SiGeP$_{2}$Br$_{2}$ (space group C2)
functional: rev-vdW-DF2
lattice constant a: 7.481 Å
lattice constant b: 11.41 Å
lattice constant c: 4.992 Å
density: 3.150 g/cm³
mean distance to the nearest neighbour: 2.225 Å
mean distance from Si to its 2 nearest neighbours: 2.236 Å

Cd$_{2}$Zn$_{3}$Se$_{2}$Te$_{3}$ (space group R3m)
functional: PBE
lattice constant a: 4.371 Å
lattice constant c: 53.75 Å

Co$_{3}$S$_{4}$ (space group I4$_{1}$/amd), point defect Al$_\text{Co}$ (6-fold site), sublattice concentration 1/12
functional: r²SCAN
lattice constant a: 6.607 Å
lattice constant c: 9.269 Å
mean distance from the doped site to its 6 nearest neighbours: 2.356 Å
change in volume per atom: 2.180 %

CaTaO$_{3}$ (space group Pm$\bar{3}$m)
functional: PBEsol
lattice constant a: 3.988 Å
density: 7.042 g/cm³
mean distance to the nearest neighbour: 2.159 Å
mean distance from Ca to its 12 nearest neighbours: 2.820 Å

GaSb (space group I-4m2), Sn substituting for Ga, 6.25% Sn
functional: PBE
lattice constant a: 5.522 Å
lattice constant c: 3.210 Å
mean distance from the doped site to its 6 nearest neighbours: 3.122 Å
change in volume per atom: 1.392 %

In4SeS3 (space group Pm), N substituting for Se, 1 in 4
functional: r²SCAN
lattice constant a: 4.632 Å
lattice constant b: 3.971 Å
lattice constant c: 10.72 Å
mean distance from the doped site to its 3 nearest neighbours: 2.120 Å
change in volume per atom: -3.852 %

Mn$_{2}$Co$_{3}$Ni$_{3}$ (space group P$\bar{4}$m2), point defect Cu$_\text{Ni}$ (next to 4 Co, 4 Mn and 4 Ni), Cu doping level: 8.33%
functional: PBE
lattice constant a: 3.579 Å
lattice constant c: 6.977 Å
mean distance from the doped site to its 12 nearest neighbours: 2.532 Å
change in volume per atom: 0.759 %

Ga2AlN2P (space group P3m1), Ge substituting for Ga (next to 4 N), 25% Ge
functional: PBE
lattice constant a: 3.468 Å
lattice constant c: 16.65 Å
mean distance from the doped site to its 4 nearest neighbours: 2.030 Å
change in volume per atom: 2.559 %

alpha-cristobalite SiO2 (space group P41212)
functional: PBEsol
lattice constant a: 5.014 Å
lattice constant c: 6.976 Å
density: 2.276 g/cm³
mean distance to the nearest neighbour: 1.630 Å
mean distance from Si to its 4 nearest neighbours: 1.630 Å
experiment: a = 4.969, c = 6.926 Å (powder, 303 K, diffraction), density = 2.26 g/cm³ (cristobalite, X-ray density, phase in fly ash sintered at 1200 C, X-ray diffraction)

In$_{3}$GaSe$_{3}$S (space group P3m1)
functional: PBE+D3(BJ)
lattice constant a: 3.915 Å
lattice constant c: 16.52 Å

TaW$_{2}$N$_{3}$ (space group P$\bar{6}$m2)
functional: PBE
lattice constant a: 2.901 Å
lattice constant c: 8.675 Å

Sc$_{5}$InN$_{6}$ (space group P2/m), point defect O$_\text{N}$ (site 1 of 4), sublattice concentration 1/12
functional: PBE
lattice constant a: 5.550 Å
lattice constant b: 3.218 Å
lattice constant c: 7.871 Å
mean distance from the doped site to its 6 nearest neighbours: 2.324 Å
change in volume per atom: -0.241 %

ordered W$_{0.5}$Mo$_{0.5}$Te$_{2}$ (space group P$\bar{6}$m2), point defect Sb$_\text{Te}$ (next to 3 W), (0001)-oriented, in-plane biaxial strain of +1%, 1 of 16 sites doped
functional: rev-vdW-DF2
lattice constant a: 3.571 Å
lattice constant c: 13.75 Å
mean distance from the doped site to its 3 nearest neighbours: 2.771 Å
change in volume per atom: -1.770 %

WMoCuAl$_{5}$ (space group P4/mmm)
functional: PBEsol
lattice constant a: 3.755 Å
lattice constant c: 8.178 Å

TaWS2Se2 (space group P3m1), As substituting for S (next to 3 Ta), 1 in 8
functional: PBE+D3(BJ)
lattice constant a: 3.291 Å
lattice constant c: 12.43 Å
mean distance from the doped site to its 3 nearest neighbours: 2.571 Å
change in volume per atom: 0.496 %

L12 Ni$_{3}$Si
functional: PBEsol
lattice constant a: 3.461 Å
density: 8.178 g/cm³
mean distance to the nearest neighbour: 2.447 Å
shortest distance between two atoms: 2.447 Å
experiment: a = 3.504 Å (Cu3Au type), density = 7.857 g/cm³ (X-ray)

matlockite-type BaFCl
functional: PBE
lattice constant a: 4.427 Å
lattice constant c: 7.320 Å
density: 4.441 g/cm³
mean distance to the nearest neighbour: 2.860 Å
mean distance from Ba to its 4 nearest neighbours: 2.672 Å
experiment: a = 4.394 Å (PbFCl type), density = 4.51 g/cm³ (tetragonal, 291 K)

ordered Cd$_{0.75}$Zn$_{0.25}$Te (space group Cm)
functional: PBEsol
lattice constant a: 16.68 Å
lattice constant b: 4.494 Å
lattice constant c: 7.779 Å
density: 5.871 g/cm³
mean distance to the nearest neighbour: 2.715 Å
β of the conventional cell: 117.7 °

CsCl-type NiAl
functional: LDA
lattice constant a: 2.837 Å
density: 6.229 g/cm³
mean distance to the nearest neighbour: 2.457 Å
shortest distance between two atoms: 2.457 Å
experiment: a = 2.88 Å (B2, kappa-iii precipitate in cast nickel-aluminium bronze), density = 5.86 g/cm³

ZrTiSi2 (space group P21/m)
functional: PBEsol
lattice constant a: 5.140 Å
lattice constant b: 3.696 Å
lattice constant c: 6.737 Å

wurtzite ZnS (space group P6$_{3}$mc)
functional: PBE
lattice constant a: 3.851 Å
lattice constant c: 6.315 Å
density: 3.990 g/cm³
mean distance to the nearest neighbour: 2.360 Å
shortest distance between two atoms: 2.360 Å
experiment: a = 3.823 Å (298 K, powder X-ray diffraction), density = 4.09 g/cm³ (wurtzite 2H, X-ray density)

VSiC2 (space group P3m1), In substituting for Si (site 2 of 2), 1 in 8
functional: r²SCAN
lattice constant a: 3.163 Å
lattice constant c: 10.35 Å
mean distance from the doped site to its 4 nearest neighbours: 2.146 Å
change in volume per atom: 2.940 %

BeGePAs (space group R3m)
functional: PBEsol
lattice constant a: 3.752 Å
lattice constant c: 18.17 Å

RuNiSi$_{4}$ (space group P4/mmm)
functional: PBEsol
lattice constant a: 3.844 Å
lattice constant c: 5.636 Å
density: 5.425 g/cm³
mean distance to the nearest neighbour: 2.354 Å
shortest distance between two atoms: 2.339 Å

Pd$_{2}$Te$_{2}$SeS (space group Pm), point defect P$_\text{Se}$, sublattice concentration 1/4
functional: PBE
lattice constant a: 4.903 Å
lattice constant b: 3.900 Å
lattice constant c: 6.762 Å
mean distance from the doped site to its 3 nearest neighbours: 2.525 Å
change in volume per atom: -1.484 %

FePt$_{3}$Ni$_{2}$ (space group P4/mmm)
functional: PBEsol
lattice constant a: 2.680 Å
lattice constant c: 10.88 Å
density: 16.12 g/cm³
mean distance to the nearest neighbour: 2.616 Å
mean distance from Fe to its 12 nearest neighbours: 2.651 Å

B1 ZrN, point defect C$_\text{N}$, sublattice concentration 1/16
functional: r²SCAN
lattice constant a: 4.594 Å
mean distance from the doped site to its 6 nearest neighbours: 2.280 Å
change in volume per atom: 0.514 %

HfPt2SeTe5 (space group P3m1), I substituting for Te (site 4 of 5), 1 in 20
functional: PBE+D3(BJ)
lattice constant a: 3.968 Å
lattice constant c: 16.90 Å
mean distance from the doped site to its 3 nearest neighbours: 2.795 Å
change in volume per atom: 1.007 %

Pd3P2S8 (space group P-3m1), As substituting for P, 1 in 4
functional: PBE+D3(BJ)
lattice constant a: 6.800 Å
lattice constant c: 7.307 Å
mean distance from the doped site to its 4 nearest neighbours: 2.226 Å
change in volume per atom: 0.996 %

Sn$_{2}$PtS$_{4}$Se$_{2}$ (space group P$\bar{3}$m1), point defect P$_\text{S}$ (next to 3 Sn), sublattice concentration 1/16
functional: rev-vdW-DF2
lattice constant a: 3.726 Å
lattice constant c: 16.27 Å
mean distance from the doped site to its 3 nearest neighbours: 2.601 Å
change in volume per atom: -2.554 %

In2Ga2Se3Te (space group P3m1)
functional: PBE+D3(BJ)
lattice constant a: 3.970 Å
lattice constant c: 16.43 Å

ordered GaP$_{0.5}$As$_{0.5}$ (space group P3m1)
functional: PBE
lattice constant a: 3.964 Å
lattice constant c: 6.535 Å
density: 4.582 g/cm³
mean distance to the nearest neighbour: 2.414 Å
mean distance from Ga to its 4 nearest neighbours: 2.436 Å